DFT-PBEsol gives Ge₃Ni₂Pt₂Si (space group Pm, monoclinic) (+0.5% uniaxial strain along [001]) a N(E) within ~0.2 eV of E_F of 0.368 states/eV per atom, a total energy per atom referenced to zero strain of 0.131 meV per atom and a σ_uniaxial (tensile > 0) of 0.608 GPa.
DFT-PBEsol gives LaSO (space group Cmce) (-1.5% uniaxial strain along [100]) a total energy per atom referenced to zero strain of 1.489 meV per atom and a σ_uniaxial (tensile > 0) of -1.688 GPa.
DFT-r2SCAN gives ordered Ga₂S₁.₅Te₁.₅ (space group Immm, orthorhombic) (at 2 GPa) a N(E) within ~0.2 eV of E_F of 0.376 states/eV per atom.
HSE06@PBE predicts that CsF₆GeNa (space group F4̄3m, cubic) has a calculated energy gap of 8.16 eV.
PET-OMat-S (machine-learned potential) predicts that hexagonal GaN has a bulk modulus of 171 GPa. When it is measured, the bulk modulus is 195 GPa (wurtzite).
PET-OMat-S (machine-learned potential) predicts that Si₂Sn (space group Fm3̄m, cubic) has a relative total energy (Cm phase taken as zero) of 594.6 meV per atom.
DFT-PBE predicts that Sn2PtS5Se (space group Cm) has a harmonic mean of the directional hole effective masses of 0.431 m₀.
DFT-PBEsol gives CuPt (space group P6₃/mmc, hexagonal) a cell volume per atom of 13.4 A^3/atom.
PBE+U gives Al₆NiO₁₂Sr₂ (space group R3̄, rhombohedral) a cell volume per atom of 13.3 A^3/atom.
DFT-r2SCAN predicts that phosgenite-type Br₂CO₃Pb₂ (at 5 GPa) has a cell length a of 8.114 Å, a c-axis lattice parameter of 8.891 Å, a density of 7.197 g/cc, a mean distance to the closest neighbouring atom of 1.999 Å, a minimum first-shell distance around Br of 3.061 Å and a longest center-to-vertex distance in the Br coordination polyhedron of 3.898 Å. Experiment gives Br2CO3Pb2 (phase not stated) at ambient pressure a density of 6.55 g/cm³ (single crystal, 288 K, synthetic tetragonal crystals, specific gravity). Experiment gives Br2CO3Pb2 (phosgenite type, P4/mbm) at ambient pressure a = 8.354, c = 9.074 Å.
vdW-DF2 predicts that rock-salt PSn (space group Fm3̄m, cubic) (-3% uniaxial strain along [001]) has a cell volume per atom of 25.1 A^3/atom.
DFT-PBE gives MoN₂Nb (space group P3m1, trigonal) a cell volume per atom of 12.7 A^3/atom.
DFT-PBEsol predicts that Ga₂LiPd (space group Fm3̄m, cubic) (+2.4% biaxial strain in the (001) plane) (remark: without LO-TO splitting) has a top zone-centre optical mode of 370 cm-1.
DFT-PBE predicts that Al₃As₂P (space group I4̄m2, tetragonal) (remark: doubtful) has an electron effective mass of 0.33 m₀.
DFT-r2SCAN predicts that BiMnSn (space group Fmmm, orthorhombic) (-0.75% biaxial strain in the (010) plane) has a N(E) within ~0.2 eV of E_F of 0.566 states/eV per atom, a spin polarisation in the vicinity of the Fermi level of -31.37 % and a highest spin moment of any atom of 3.656 μ_B.
SevenNet-0+D3(BJ) (machine-learned potential) predicts that ordered W₀.₅Mo₀.₅Se₂ (space group P6̄m2, hexagonal) has a cell volume per atom of 20.1 A^3/atom.
PET-OMat-S (machine-learned potential) gives Hg3Se2Te (space group P-3m1) a lowest ω_opt(Γ) (< 0 if imaginary) of -72.04 cm-1.
WC gives Cd3BiPAs2 (space group P-6m2) (remark: doubtful) a N(E) within ~0.2 eV of E_F of 0.170 states/eV per atom.
DFT (LDA) gives C (space group R-3m) (-2% biaxial strain in the (0001) plane) a cell volume per atom of 8.5 A^3/atom. When unstrained C (Fd-3m) is measured, the volume is 5.67 Å³/atom (323 K, diffraction).
DFT-PBEsol gives Cd₄MnSe₅ (space group R3m, rhombohedral) (at 4 GPa) a calculated energy gap of 0.00 eV.
PET-OMAD-S (machine-learned potential) predicts that Ga₄HgS₈Zn (space group C2, monoclinic) (at 1.5 GPa) has a cell volume per atom of 20.3 A^3/atom.
DFT-PBEsol gives Al₂Ta (space group P6/mmm, hexagonal) a formation energy of -0.13 eV per atom.
SCAN predicts that PdPtSi₂ (space group P2₁/m, monoclinic) (remark: doubtful: it includes the strain energy of another functional's geometry) has a formation energy of -0.72 eV per atom.
PET-OMat-S (machine-learned potential) predicts that ScTe2Sb3Se (space group R3m) (-2% biaxial strain in the (10-10) plane) has a total energy per atom referenced to zero strain of 2.851 meV per atom and a half-trace of the in-plane stress tensor (compression negative) of -0.734 GPa.
PBE+U predicts that CaFeNbO₅ (space group Cc, monoclinic) has a net magnetization of 0.00 Bohr magnetons per atom.
PET-OMAD-S (machine-learned potential) predicts that Au₃Cu₄ (space group Imm2, orthorhombic) has a bulk modulus of 155 GPa.
SCAN gives ScGaB2N4 (space group P-42m) (+0.8% uniaxial strain along [110]) a harmonic mean of the directional hole effective masses of 1.241 m₀, a total energy per atom referenced to zero strain of 0.495 meV per atom and a σ_uniaxial (tensile > 0) of 2.301 GPa.
r2SCAN+D3(BJ) gives 2H delafossite CuInO₂ (+3.6% biaxial strain in the (0001) plane) a lowest ω_opt(Γ) (< 0 if imaginary) of 33.60 cm-1.
PET-OMat-S (machine-learned potential) gives HgS₂Sb (space group R3̄m, rhombohedral) a cell volume per atom of 23.9 A^3/atom.
DFT-PBE predicts that C₂Ge₂Si₃Sn (space group P3m1, trigonal) has a calculated energy gap of 0.00 eV.
DFT-PBEsol predicts that Fe₃Ni₈Pt (space group Pmmm, orthorhombic) (-1.5% biaxial strain in the (001) plane) has a longest center-to-vertex distance in the Pt coordination polyhedron of 2.579 Å and a lattice strain Δd/d_0 of the (001) planes of 1.757 %.
DFT-PBEsol predicts that GeHfRh (space group P6̄2m, hexagonal) (+3% biaxial strain in the (10-10) plane) has a cell volume per atom of 16.5 A^3/atom.